First-principles data

formula	symmetry	system	functional	remark	result	measured
BiCu3S3	P212121	-	PBE+D3	it relaxed far from the starting structure	V/N 17.5 Å3/atom	volume = 19.26 Å³/atom (diffraction)
livingstonite HgSb₄S₈	-	-	PBE0	-	E_f -0.25 eV atom⁻¹	-
Ti2SnC MAX phase	P63/mmc	-	vdW-DF3-opt2	-	a-axis lattice constant 3.158 Å; c lattice constant 13.666 Å	a = 3.164, c = 13.69 Å (211 MAX phase, hexagonal, powder, 300 K, synchrotron XRD)
Ba2 Cu3 Na1 S5	C2/m, #12	using the r²SCAN-relaxed structure	r²SCANh	-	calculated direct band gap 1.77 eV	-